With PBE, we obtain for CuHf (R3̄m, No. 166) (remark: doubtful: it includes the strain energy of another functional's geometry) an energy difference ΔE with respect to the Cm phase of 284.4 meV per atom.

With r2SCAN, we obtain for GePd₃Y (P4mm, No. 99) ((001) biaxial strain, ε∥ = +3%, ε⊥ = 0) a density of states within about 0.2 eV of the Fermi energy of 0.556 states/eV per atom, an E(ε) − E(0) of 21.57 meV per atom and an average in-plane stress (tensile positive) of 5.842 GPa.

Calculations on AsBiSeTe₂ (R3m, No. 160) with PBE+D3(BJ) yield an E_f of -0.16 eV/atom.

When SiO2 (P41212) is measured, the bulk modulus is 11.5 GPa (α-cristobalite (cristobalite I)). With PET-MAD-S 1.6 (machine-learned potential), we obtain for low cristobalite (silica) a bulk modulus of 18 GPa.

Calculations on Br₂MnN₂V (P6̄m2, No. 187) ((0001) biaxial strain, ε∥ = +1.5%, ε⊥ = 0) with rev-vdW-DF2 yield a density of states within about 0.2 eV of the Fermi energy of 0.486 states/eV per atom, a spin polarisation of the electronic states near the Fermi level of 33.51 %, a largest local spin magnetic moment μ_spin of 4.228 Bohr magnetons, an E(ε) − E(0) of 4.756 meV per atom and an average in-plane stress (tensile positive) of 2.873 GPa.

Calculations on a sheet of HfSSe (on the lattice of PtSSe) with LDA yield an ionisation energy of 5.78 eV.

Calculations on Cr₂IP (P3m1, No. 156) with rev-vdW-DF2 yield a density of states within about 0.2 eV of the Fermi energy of 0.746 states/eV per atom and a mean Fermi velocity ⟨vF⟩ of 1.376 10⁵ m/s.

With PBEsol, we obtain for Cu6InAuS4 (R-3) (-1.5% biaxial strain in the (10-10) plane, other dimensions held) (remark: doubtful) a density of states within about 0.4 eV of the Fermi energy of 0.233 states/eV per atom.

Calculations on BaF₄Sr (P4/mmm, No. 123) with GW (G₀W₀@PBE) yield a calculated minimum vertical band gap of 9.796 eV.

With PBEsol, we obtain for InAl3O6 (R3) (+1.6% biaxial strain in the (0001) plane) a lattice constant a of 5.045 Å, a cell parameter along the c axis of 13.19 Å, a density ρ of 5.000 g/cm3, a mean distance to the closest neighbouring atom of 1.916 Å, a d_min(In–first shell) of 2.083 Å and a maximum first-shell bond length around indium of 2.296 Å.

With LDA, we obtain for Ge₄Si₇Sn (Cm, No. 8) (+0.75% [010] uniaxial strain) a hole effective mass (harmonic mean over directions) of 0.152 m_e.

Calculations on AlCu₂InO₄ (C2/m, No. 12) (+1.6% [010] uniaxial strain, lateral dimensions fixed) with LDA yield a calculated minimum vertical band gap of 1.258 eV.

Calculations on AuCr₃Ge₆ (C2/m, No. 12) with PBE yield a mean atomic volume of 17.5 Å3/atom.

Calculations on Ga4NP3 (P-4m2) with rev-vdW-DF2 yield a CBM effective mass of 0.07 m_e.

Calculations on O₆PbRuSr₂ (I4/m, No. 87) with PBE yield a mean atomic volume of 14.8 Å3/atom.

With PW91, we obtain for body-centered tetragonal zinc oxide (biaxially strained by +0.5% in the (001) plane) an E(ε) − E(0) of 0.131 meV per atom and an average in-plane stress (tensile positive) of 0.371 GPa.

With PW91, we obtain for VNbO4 (P21/c) (spins ferromagnetic) a total magnetic moment per atom of 0.33 μB/atom.

With MACE-MPA-0 (machine-learned potential), we obtain for europium titanate (Pm3̄m, No. 221) an E_f of -3.29 eV/atom.

Calculations on a free-standing 2D crystal of PtSSe₃Zr with HSE06@PBE (remark: doubtful) yield an EA of 4.60 eV.

With PBEsol, we obtain for GeNiPt₃Si₃ (Pm, No. 6) (+3% [001] uniaxial strain) a mean atomic volume of 14.6 Å3/atom.

With PBE, we obtain for NbY (P6̄m2, No. 187) a lowest optical-branch frequency at the BZ center (negative for an imaginary mode) of 61.37 cm^-1.

Calculations on FeNO₂Sr (P4/mmm, No. 123) (biaxially strained by +2% in the (001) plane) with SevenNet-0 (machine-learned potential) yield an E(ε) − E(0) of 6.129 meV per atom and an average in-plane stress (tensile positive) of 4.219 GPa.

Calculations on AgCu₂In (P3m1, No. 156) with PBE yield a mean atomic volume of 16.0 Å3/atom.

With HSE06@PBE, we obtain for calcium hydride fluoride (F4̄3m, No. 216) (lattice fixed to that of CdHF) a calculated minimum vertical band gap of 6.643 eV.

Calculations on SnGe3S2Se2 (Pm) with r2SCAN (remark: doubtful) yield a CBM effective mass of 0.27 m_e.

As measured, SiC (R3m) has a volume of 10.36 Å³/atom (diffraction). With GFN1-xTB (tight binding), we obtain for silicon carbide (Cm, No. 8) (remark: doubtful: it relaxed to a cell whose proportions differ from the given one's by over 8%) a mean atomic volume of 11.7 Å3/atom.

With r2SCAN, we obtain for PZT 50/50 (Fm3̄m, No. 225) a calculated VBM–CBM gap of 2.77 eV.

Calculations on Co₃Fe₄Pt (Cmmm, No. 65) with r2SCAN (remark: doubtful: it includes the strain energy of another functional's geometry) yield an E_f of -0.21 eV/atom.

Calculations on HfN₂V (P4/mmm, No. 123) (spin-restricted) with LAK yield a mean atomic volume of 10.5 Å3/atom.

With SCAN, we obtain for a free-standing 2D crystal of GaIn₃Se₂Te₂ (in-plane uniaxial ε = +1%, ⊥ shortest lattice translation) a calculated minimum vertical band gap of 1.539 eV.

Calculations on Hf₂Se₈SnZr (R3m, No. 160) with PBE yield a density ρ of 6.656 g/cm3, a mean distance to the closest neighbouring atom of 2.748 Å, a lattice constant a of 4.812 Å, a cell parameter along the c axis of 44.74 Å and a mean first-shell distance at the Se site of 3.103 Å.

Experiment gives MgO3Zn2 (alloy, P63mc) a band gap of 3.99 eV (film, optical transmission). With PBEsol+U, we obtain for MgO₃Zn₂ (Cm, No. 8) (Cm site ordering, fraction of unlike pairs = 39%) a calculated minimum vertical band gap of 1.922 eV.